With DFT (r2SCAN), we obtain for CaTh(PO4)2 (calcium thorium phosphate) [No. 59] a bulk modulus of 106 GPa. With DFT (r2SCAN), we obtain for Zr5Ta4C5N4 [No. 139] a bulk modulus of 275 GPa. Calculations on MnCr2O8 [P-3] with r2SCAN+U+rVV10 yield a bulk modulus of 31 GPa. With DFT (r2SCAN), we obtain for WCo3Ge4 [No. 146] a bulk modulus of 168 GPa. Calculations on monoclinic yttrium borate with DFT (r2SCAN) yield a bulk modulus of 176 GPa. Experimentally, it has a bulk modulus of 164 GPa (monoclinic pseudo-vaterite, high-pressure powder XRD). With DFT (r2SCAN), we obtain for Pd15Se2 [Cmmm] a bulk modulus of 161 GPa. Calculations on Mn15Si8O32 [P1] with r2SCAN+U yield a bulk modulus of 123 GPa. With DFT (r2SCAN), we obtain for La6Sn2C [No. 225] a bulk modulus of 43 GPa. Calculations on ScSeCl [No. 59] with r2SCAN+D4 yield a bulk modulus of 29 GPa. With r2SCAN+rVV10, we obtain for LiLaBi4O12 [No. 11] a bulk modulus of 74 GPa. With DFT (r2SCAN), we obtain for CaAu2HfO4 [No. 10] a bulk modulus of 126 GPa. Calculations on K3ScBr6 [P21/c] with r2SCAN+rVV10 yield a bulk modulus of 17 GPa. Calculations on Zr5Al2C3 [No. 166] with DFT (r2SCAN) yield a bulk modulus of 142 GPa. Calculations on ZnAl [No. 194] with DFT (r2SCAN) yield a bulk modulus of 90 GPa. With DFT (r2SCAN), we obtain for Y6MoSb2 [P-62m] a bulk modulus of 60 GPa. Calculations on AlTiTe3Cl [Pm] with r2SCAN+D4 yield a bulk modulus of 15 GPa.